Simulation summary

Ag2Au (I4/mmm), +1% biaxial strain in the (001) plane by MACE-MPA-0 (machine-learned potential) => lowest optical phonon at the zone centre (negative if imaginary) 73.23 cm⁻¹
ordered ZnSe0.25Te0.75 (#38) by PET-OMAD-S (machine-learned potential) => volume 26.6 Å³ per atom
TaW2Mo intermetallic (#44) by DFT-LDA => volume 15.8 Å³ per atom
ordered Ta0.5Nb0.5W5 (#2) by hybrid DFT (HSE06) => volume 16.1 Å³ per atom
PdCdF6 (palladium cadmium fluoride) (#148) by optB88-vdW => calculated band gap 1.76 eV
Ag3Cu intermetallic (#221) by DFT (r2SCAN) => lowest optical phonon at the zone centre (negative if imaginary) 108.3 cm⁻¹
MgPbZnSe3 (magnesium lead zinc selenide) (#156) by r2SCANh => volume 28.5 Å³ per atom
YSc2InN4 (yttrium scandium indium nitride) (#123) by PET-MAD-S 1.6 (machine-learned potential) (remark: without LO-TO splitting) => top optical phonon 525 cm⁻¹
Lu2C3N6 (#12) by DFT (PBEsol) (remark: without LO-TO splitting) => top optical phonon 2089 cm⁻¹ [experiment: Lu2C3N6 (R-3c): highest zone-centre phonon 2080 cm⁻¹ (infrared)]
ordered Hf0.5Zr0.5Pt2Ni (#139) by hybrid DFT (HSE06) => bulk modulus 228 GPa
SrBiPO6 (#149), using the BaBiPO6 cell parameters by DD-RSH-CAM => calculated smallest direct gap 4.337 eV
B4P2AsSb (#160) by hybrid DFT (HSE06) => calculated smallest direct gap 2.362 eV
Mg2BeHgTe4 (magnesium beryllium mercury telluride) (#111) by r2SCAN+D3(BJ) (remark: doubtful) => mean electron mass 0.16 electron masses
BaPb3SbSe2Br (#71) by DFT (r2SCAN) => energy of formation -0.91 eV per atom
ordered SnS0.25Se0.25Te0.5 (#160) by revPBE0 => calculated smallest direct gap 1.067 eV
NiCr (Pmma) by BEEF-vdW => energy of formation 0.06 eV per atom